First-principles data

Crystal, Symmetry, Case, Theory, Remark, Result, experimental value
Cs2LaLuS4, P-3m1, "Hf substituting for La, 1 in 4", MVS, doubtful, calculated largest spacing between adjacent energy levels near the Fermi level 2.269 eV, -
K2ZnTe2, C2/c, "neutral Zn vacancy defect (Vac_Zn), 30-atom cell", r²SCAN, -, calculated largest spacing between adjacent energy levels near the Fermi level 2.200 eV; calculated E_LUMO − E_HOMO 0.000 eV, "undoped K2ZnTe2 (Ibam): band gap = 3.0 eV (powder, optical)"
stannite Cu2HgSiTe4, I-42m, "Au on the Cu site (Au_Cu), 1 in 8", evGW0@r2SCAN, -, calculated largest spacing between adjacent energy levels near the Fermi level 0.342 eV; calculated E_LUMO − E_HOMO 0.342 eV, -
AgTaCl6, R-3, "Au on the Ag site (Au_Ag), 1 in 4", HSE06, -, calculated largest spacing between adjacent energy levels near the Fermi level 2.271 eV; calculated E_LUMO − E_HOMO 2.271 eV, -
K2AgCoH6, P-3m1, -, PBEsol, -, calculated largest spacing between adjacent energy levels near the Fermi level 1.589 eV; calculated E_LUMO − E_HOMO 1.589 eV, -
Mg2Y3CrS8, R-3m, -, optB86b-vdW, -, calculated largest spacing between adjacent energy levels near the Fermi level 0.919 eV; calculated E_LUMO − E_HOMO 0.919 eV, -
Sc2Te3, P-1, "Bi substituting for Te (site 1 of 6), 1 in 24", HSE06, "doubtful: the k-mesh, or the interpolation on it, may be too coarse", calculated largest spacing between adjacent energy levels near the Fermi level 0.526 eV, -
Zr2SnPtS8, P-3m1, "Rh on the Pt site (Rh_Pt), 1 in 4", LDA, -, calculated largest spacing between adjacent energy levels near the Fermi level 0.205 eV; calculated E_LUMO − E_HOMO 0.000 eV, -
Sr2ZnO2I2, C2/m, "Cd on the Zn site (Cd_Zn), 1 in 6", HSE06, -, calculated largest spacing between adjacent energy levels near the Fermi level 4.210 eV; calculated E_LUMO − E_HOMO 4.210 eV, -
BaI2, P31m, "Br on the I site (Br_I) (4-fold site), 1 in 18", r²SCAN, -, calculated largest spacing between adjacent energy levels near the Fermi level 3.469 eV; calculated E_LUMO − E_HOMO 3.469 eV, -
K2ZnSi2O6, C2221, -, HSE06, -, calculated largest spacing between adjacent energy levels near the Fermi level 5.820 eV; calculated E_LUMO − E_HOMO 5.820 eV, -
MgCd2Zn2O5, Cm, "Fe on the Zn site (Fe_Zn) (site 2 of 2), 1 in 6", HSE06, "doubtful: the moment doesn't fit the electron count, so bands are partly filled on this k-mesh", calculated largest spacing between adjacent energy levels near the Fermi level 1.680 eV; calculated E_LUMO − E_HOMO 0.000 eV; total magnetization of the cell 4.5 μ_B; largest local magnetic moment (spin contribution) 3.943 μ_B, -
cubic HfV2O7, Pa-3, "Lu on the Hf site (Lu_Hf), 1 in 4", r²SCAN, -, calculated largest spacing between adjacent energy levels near the Fermi level 3.025 eV; calculated E_LUMO − E_HOMO 0.000 eV, -
ScCrS3, R-3, "neutral Sc-on-Cr antisite (Sc_Cr), 30-atom cell", DSH, -, calculated largest spacing between adjacent energy levels near the Fermi level 1.992 eV; calculated E_LUMO − E_HOMO 1.992 eV; total magnetization of the cell 15 μ_B; largest local magnetic moment (spin contribution) 3.151 μ_B, -
SrLa2S2F4, I4/mmm, "Ba on the La site (Ba_La), 1 in 10", HSE06, -, calculated largest spacing between adjacent energy levels near the Fermi level 2.832 eV; calculated E_LUMO − E_HOMO 0.000 eV, -
Ga2Te5, I4/m, "Zn on the Ga site (Zn_Ga), 25% Zn", HSE06, -, calculated largest spacing between adjacent energy levels near the Fermi level 1.343 eV; calculated E_LUMO − E_HOMO 0.000 eV, "Ga2Te5 (I4/m): smallest direct gap = 1.36 eV (film, optical absorption corrected for scattering)"
Ag2In2SSe3, C2, "Cl substituting for S, 1 in 4", r2SCAN+D3(BJ), -, calculated largest spacing between adjacent energy levels near the Fermi level 0.514 eV; calculated E_LUMO − E_HOMO 0.000 eV, -
Ba2LaRuO6, P-1, -, OFR2, not the ground state, calculated largest spacing between adjacent energy levels near the Fermi level 0.375 eV; calculated E_LUMO − E_HOMO 0.375 eV, -
MnPdO4, P21/c, -, GW (G₀W₀@r2SCAN), -, calculated largest spacing between adjacent energy levels near the Fermi level 0.976 eV; calculated E_LUMO − E_HOMO 0.976 eV, -
stannite Ag2CdGeSe4, -, "Au on the Ag site (Au_Ag), 1 in 10", r2SCANh, -, calculated largest spacing between adjacent energy levels near the Fermi level 0.803 eV; calculated E_LUMO − E_HOMO 0.803 eV, -
BeO, P63/m, "neutral Be vacancy defect (Vac_Be), 36-atom cell", revPBE0, -, calculated largest spacing between adjacent energy levels near the Fermi level 5.989 eV; calculated E_LUMO − E_HOMO 0.000 eV; total magnetization of the cell 2 μ_B; largest local magnetic moment (spin contribution) 0.604 μ_B, undoped BeO (P63mc): band gap = 10.4 eV
MgZn5S2Se4, Cm, "neutral Zn vacancy defect (Vac_Zn) (site 3 of 5), 24-atom cell", PBE0, "doubtful: the run may have ended in a false, metastable or unconverged electronic or spin state", calculated largest spacing between adjacent energy levels near the Fermi level 2.719 eV; calculated E_LUMO − E_HOMO 0.000 eV; total magnetization of the cell 0.500 μ_B; largest local magnetic moment (spin contribution) 0.164 μ_B, -
monoclinic ZnAs2, -, -, HSE06, -, calculated largest spacing between adjacent energy levels near the Fermi level 0.902 eV; calculated E_LUMO − E_HOMO 0.902 eV, band gap = 0.92 eV
RaPdO3, P63mc, -, HSE06, -, calculated largest spacing between adjacent energy levels near the Fermi level 3.170 eV; calculated E_LUMO − E_HOMO 3.170 eV, -
delafossite AgInO2, -, "Ge on the Ag site (Ge_Ag), 1 in 13", HSE06, -, calculated largest spacing between adjacent energy levels near the Fermi level 1.424 eV; calculated E_LUMO − E_HOMO 0.000 eV, "undoped AgInO2 (α, delafossite, R-3m): band gap = 1.92 eV"
AgAlS2, P3m1, "Te on the S site (Te_S) (4-fold site), 5.56% Te", HSE06, -, calculated largest spacing between adjacent energy levels near the Fermi level 2.371 eV; calculated E_LUMO − E_HOMO 2.371 eV, "undoped AgAlS2 (I-42d): band gap = 3.13 eV (single crystal, room-temperature gap)"
orthorhombic FeSi2, -, -, LDA, -, calculated largest spacing between adjacent energy levels near the Fermi level 0.705 eV; calculated E_LUMO − E_HOMO 0.705 eV, "band gap = 0.87 eV (direct, optical absorption)"
Al2SSe2, I41md, -, HSE06, -, calculated largest spacing between adjacent energy levels near the Fermi level 3.619 eV; calculated E_LUMO − E_HOMO 3.619 eV, -
SnGeSi4, I-4m2, "Sb on the Sn site (Sb_Sn), 1 in 5", PBEsol, -, calculated largest spacing between adjacent energy levels near the Fermi level 0.264 eV; calculated E_LUMO − E_HOMO 0.000 eV, -
chalcopyrite ZnSiAs2, I-42d, "Pt substituting for Zn, 1 in 10", HSE06, -, calculated largest spacing between adjacent energy levels near the Fermi level 0.855 eV; calculated E_LUMO − E_HOMO 0.855 eV, undoped ZnSiAs2 (I-42d): band gap = 1.7 eV
MgCdZn4Te6, P3m1, "Ag on the Zn site (Ag_Zn) (site 4 of 4), 1 in 12", PBEsol, -, calculated largest spacing between adjacent energy levels near the Fermi level 0.803 eV; calculated E_LUMO − E_HOMO 0.000 eV, -
MgPbSn4Se6, P2/m, "neutral Se vacancy defect (Vac_Se) (site 3 of 4), 24-atom cell", r2SCANh, doubtful, calculated largest spacing between adjacent energy levels near the Fermi level 0.397 eV; calculated E_LUMO − E_HOMO 0.397 eV, -